Computed values

| compound | space group | system | theory | remark | result | observed |
|---|---|---|---|---|---|---|
| AuGa2PSe2 | I-4m2 | - | PET-OMAD-S (machine-learned potential) | - | formation energy -0.31 eV per atom | - |
| Co2Cu2In2BiSb | P1 | P1 order with 67% unlike pairs | DFT-PBEsol | - | volume 16.9 Å³ per atom | - |
| Fe7Pd | Pmmm | - | v2-sregTM | - | magnetic moment 2.32 μB per atom | - |
| ordered MgSn0.5Ge0.5O2 | Cm | - | HSE06@PBE | - | calculated smallest direct gap 3.335 eV | - |
| LaCrC2 | Amm2 | at a pressure of 2 GPa | PBEsol+SOC | - | largest spin moment on one atom 1.395 μB; largest orbital moment on one atom, in size 0.009 μB | - |
| KLaSSe | R3m | - | DFT-r2SCAN | - | formation energy -2.16 eV per atom | - |
| Ta2AgTe4 | P3m1 | - | r2SCAN+rVV10 | - | volume 26.0 Å³ per atom | - |
| CoAu5 | P4/mmm | - | DFT-PBEsol | - | bulk modulus 178 GPa | - |
| C2H8MnN2O4Te2 | P21/c | at a pressure of 8 GPa | DFT-r2SCAN | - | hole mass (harmonic mean over directions) 0.720 m_e; largest spin moment on one atom 4.230 μB | - |
| La4Ti3O12 | R-3 | ε_biax = -1% in the (11-20) plane | DFT-r2SCAN | - | volume 12.2 Å³ per atom | unstrained La4Ti3O12 (R-3): volume = 12.33 Å³/atom (diffraction) |
| ZnTl3AsSe4 | P1 | ε_biax = +1% in the (001) plane | DFT-PBEsol | doubtful: the gap is so narrow that the bands may be crossed or inverted | calculated smallest direct gap 0.129 eV | - |
| Zn5STe4 | R-3m | - | DFT-r2SCAN | - | volume 22.0 Å³ per atom | - |
| Ti6CrSb2 | Amm2 | uniaxial strain ∥ [001]: +2%, transverse dimensions constant | DFT-PBEsol | - | mean distance to the nearest neighbour 2.641 Å; shortest distance from Sb to its first shell of neighbours 2.839 Å; longest distance from Sb to its first shell of neighbours 2.858 Å | - |
| hcp ruthenium | - | ε_biax = -0.8% in the (0001) plane | sX-LDA | - | density of states within about 0.2 eV of the Fermi level 0.642 states/eV per atom; mean Fermi velocity 9.167 10⁵ m/s | - |
| MoPd7 | I4/mmm | ε_biax = -0.75% in the (100) plane | GFN1-xTB (tight binding) | - | energy relative to the unstrained cell 0.721 meV/atom; mean in-plane stress, positive in tension -1.190 GPa | - |
| Pt5Ni2 | I4/mmm | +0.5% strain applied along the [110] axis | HISS | doubtful: the cells may be in different spin or electronic states, so their differences needn't come from the stated change | density of states within about 0.2 eV of the Fermi level 0.458 states/eV per atom; spin polarisation near the Fermi level -48.61 %; largest spin moment on one atom 1.021 μB | - |